## Eu2ZnSiP (space group Cmc21, #36)
PBE+U results
lattice constant a: 4.105 Å
lattice constant b: 16.12 Å
lattice constant c: 7.696 Å

## ZrSiC2 (space group P63mc, #186)
PBE results
volume: 13 Å³/atom

## fcc Ir (space group Fm-3m)
r2SCAN+rVV10 results
volume: 14 Å³/atom
expt.: volume 14.15 Å³/atom (diffraction)

## InGaAlN3 (space group P3m1, #156), biaxial ε∥ = -0.75%, (0001) plane
PBE results
remark: doubtful
hole mass (harmonic mean over directions): 0.376 m_e

## B2 FeCo (space group Pm-3m, #221)
r2SCAN results
density of states within about 0.2 eV of the Fermi level: 0.362 states/eV per atom
mean Fermi velocity: 5.727 10⁵ m/s
spin polarisation near the Fermi level: -23.54 %
largest spin moment on one atom: 3.048 μB
expt.: ordered moment 2.8 μB (for Fe, ordered alloy, approximate, neutron diffraction and magnetization)

## CaZn2P2 (space group P-3m1, #164), biaxial ε∥ = +3%, (10-10) plane
PBEsol results
remark: without LO-TO splitting
highest zone-center phonon: 288 cm-1

## Mg2CdHgTe4 (space group Cm, #8), biaxial ε∥ = -1.5%, (001) plane
PBEsol results
lattice constant a: 14.97 Å
lattice constant b: 4.526 Å
lattice constant c: 8.017 Å
density: 5.400 g/cm³
mean distance to the nearest neighbour: 2.781 Å
shortest distance from Te to its first shell of neighbours: 2.766 Å

## chromium tantalate (space group I41md, #109), (110)-plane biaxial strain: +2.4%, cell clamped out of plane
CHGNet 0.3.0 (machine-learned potential) results
energy relative to the unstrained cell: 16.03 meV/atom
mean in-plane stress, positive in tension: 9.222 GPa

## TiTaSe2Te2 (space group Pm, #6)
MACE-MPA-0 (machine-learned potential) results
lowest optical phonon at the zone centre (negative if imaginary): 65.25 cm⁻¹

## Mn2CuCdSb2 (space group R3m, #160)
PBEsol results
formation energy: 0.3 eV/atom

## Ta3WO8 (space group Immm, #71), at 20 GPa
PBEsol results
density of states within about 0.4 eV of the Fermi level: 0.397 states/eV per atom

## CsCuMnF5 (space group Imma)
PBE+U results
magnetic moment: 0.5 μB/atom

## HfZrN2 (space group P-3m1, #164), P-3m1 site ordering, fraction of unlike pairs = 25%
PBE results
density of states within about 0.4 eV of the Fermi level: 0.267 states/eV per atom
energy relative to the P3m1 order: 0.674 meV/atom

## wolframite-type InVO4 (space group P2/c)
PBEsol results
density: 5.793 g/cm³
mean distance to the nearest neighbour: 1.838 Å
lattice constant a: 4.739 Å
lattice constant b: 5.633 Å
lattice constant c: 4.938 Å
β of the conventional cell: 92.11 °
expt.: InVO4 (phase not stated): density 4.61 g/cm³ (crystalline phase)

## murashkoite (iron monophosphide), [100], [001] shear strain component = +4.5%
PET-OMat-S (machine-learned potential) results
energy relative to the unstrained cell: 10.27 meV/atom
shear stress: 6.431 GPa

## β-Ga2O3 (space group C2/m), -1.5% biaxial strain in the (010) plane
PBEsol results
longest distance from Ga to its first shell of neighbours: 2.076 Å
strain normal to the (010) plane: 0.948 %

## Ru2Ni (space group P4/nmm), +2% biaxial strain in the (100) plane
PET-MAD-S 1.6 (machine-learned potential) results
energy relative to the unstrained cell: 13.87 meV/atom
mean in-plane stress, positive in tension: 8.720 GPa

## Ba3In2O6 (space group I4/mmm), +1.2% uniaxial strain along [001]
MACE-MPA-0 (machine-learned potential) results
energy relative to the unstrained cell: 0.896 meV/atom
uniaxial stress, positive in tension: 1.314 GPa

## CsVMo2O8 (space group P-3m1), at 2 GPa
PW91 results
largest spin moment on one atom: 1.554 μB

## Fe2PCl, two-dimensional (2D) nanosheet, constrained to the Fe2AsCl lattice
PBE results
remark: doubtful
work function: 5.5 eV

## WMoO5 (space group Amm2, #38), biaxial ε∥ = +2.4%, (001) plane
PBEsol results
density of states within about 0.2 eV of the Fermi level: 0.408 states/eV per atom
energy relative to the unstrained cell: 23.05 meV/atom
mean in-plane stress, positive in tension: 11.40 GPa

## GeBi3InTe7 (space group P3m1), at 3 GPa
r2SCAN+rVV10 results
remark: doubtful: the gap is so narrow that the bands may be crossed or inverted
calculated smallest direct gap: 0.712 eV

## HfZr2TiS8 (space group P-4m2, #115)
PBE results
lattice constant a: 4.360 Å
lattice constant c: 12.69 Å
density: 4.579 g/cm³
mean distance to the nearest neighbour: 2.517 Å

## Zn3S2Se (space group P2/m, #10)
LDA results
formation energy: -0.6 eV/atom

## tantalum pentoxide (space group Cmmm, #65), biaxial ε∥ = -2%, (100) plane
PBEsol results
longest distance from Ta to its first shell of neighbours: 2.170 Å
strain normal to the (100) plane: 1.386 %

## SnGe4Se5 (space group R3m)
PBEsol results
calculated smallest direct gap: 0.241 eV

## rutile germanium dioxide (space group P42/mnm, #136), +1.5% [001] uniaxial strain
PET-OMAD-S (machine-learned potential) results
volume: 9 Å³/atom
expt.: unstrained GeO2 (P42/mnm): volume 9.21 Å³/atom (diffraction)

## PbGe2SiO8 (space group P3m1)
MACE-MPA-0+D3(BJ) (machine-learned potential) results
remark: without LO-TO splitting
highest zone-center phonon: 1089 cm-1

## Fe2Co3Ni3 (space group Pmmm, #47)
LDA results
magnetic moment: 1.4 μB/atom

## ZrPtAs2Cl2 (space group P2/m, #10)
LDA results
remark: doubtful
density of states within about 0.2 eV of the Fermi level: 0.329 states/eV per atom

## CsLiCrO4 (space group F-43m)
r2SCAN+rVV10 results
electron effective mass: 3.57 m_e

## MgCd2HgS4 (space group P1, #1), P1 site ordering, fraction of unlike pairs = 56%
MACE-MPA-0 (machine-learned potential) results
energy relative to the Cm order: -0.580 meV/atom